DFT results

1. TaGeSi in P3_212, no. 153, +2% (11-20) biaxial strain: PBEsol D(E) averaged from about 0.2 eV below to about 0.2 eV above EF 0.404 states/eV per atom, strain energy per atom 15.49 meV atom⁻¹, average in-plane normal stress (+ tensile, − compressive) 8.002 GPa
2. MoS2, sheet: PBEsol mean nearest-neighbour distance 2.410 Å, out-of-plane distance between the outermost atoms 3.208 Å, unit-cell edge length a 3.115 Å, mean Mo-site bond distance (CN = 6) 2.410 Å
3. Mg2ZnO3 in C2/m, no. 12, -1% (001) biaxial strain: PET-MAD-S 1.6+D3(BJ) (machine-learned potential) cell volume per atom 9.2 Å3/atom
4. BiGaSe2Te in P3m1, no. 156, at 0.5 GPa: rev-vdW-DF2 D(E) averaged from about 0.4 eV below to about 0.4 eV above EF 0.249 states/eV per atom
5. CoMnP in P-62m, no. 189, ε_[1-100] = +1.5%, uniaxial: PBEsol average lateral strain -0.439 %
6. rutile TiO2: PBEsol ρ_calc 4.257 g/cm³, mean nearest-neighbour distance 1.947 Å, unit-cell edge length a 4.598 Å, c lattice constant 2.947 Å, mean Ti-site bond distance (CN = 6) 1.958 Å; vs lab value: density 4.24 g/cm³ (rutile, specific gravity), a = 4.58 Å (rutile)
7. TaP in P-6m2, no. 187, in the MoP lattice: PBEsol bulk elastic modulus 312 GPa; vs lab value: unstrained TaP (I41md): bulk modulus 225 GPa (synchrotron XRD in a diamond anvil cell)
8. AlB2-type ErSi2, -1% (0001) biaxial strain: PBEsol εzz (z normal to the (0001) plane) 0.956 %
9. ordered Ta0.5Nb0.5N in Amm2, no. 38, ε_[100] = -0.5%, uniaxial: MACE-MPA-0 (machine-learned potential) strain energy per atom 0.357 meV atom⁻¹, axial stress under uniaxial loading (tensile positive) -2.100 GPa
10. B4NP3 in Pmm2, no. 25: PET-MAD-S 1.6+D3(BJ) (machine-learned potential) bulk elastic modulus 191 GPa
11. Li2NbBiO6 in R3, -1.5% biaxial strain in the (0001) plane: PBE calculated energy band gap 1.63 eV
12. LiBiPb2O6 in R3, no. 146, -1.5% (0001) biaxial strain: PBE calculated direct gap Eg,dir 1.184 eV
13. BiI3-type FeCl3: LDA (remark: not the ground state) net spin moment 1.22 Bohr magnetons per atom
14. In2CN in P4/mmm, no. 123: PET-MAD-S 1.6 (machine-learned potential) lowest optical-branch frequency at the BZ center (negative for an imaginary mode) 123.3 cm⁻¹
15. WO2, freestanding sheet: PBE0@PBE E_vac − E_VBM 7.01 eV
16. ordered Ge1.5Si1.5N4 in Pm, no. 6, +2% (010) biaxial strain: PBEsol cell volume per atom 11.7 Å3/atom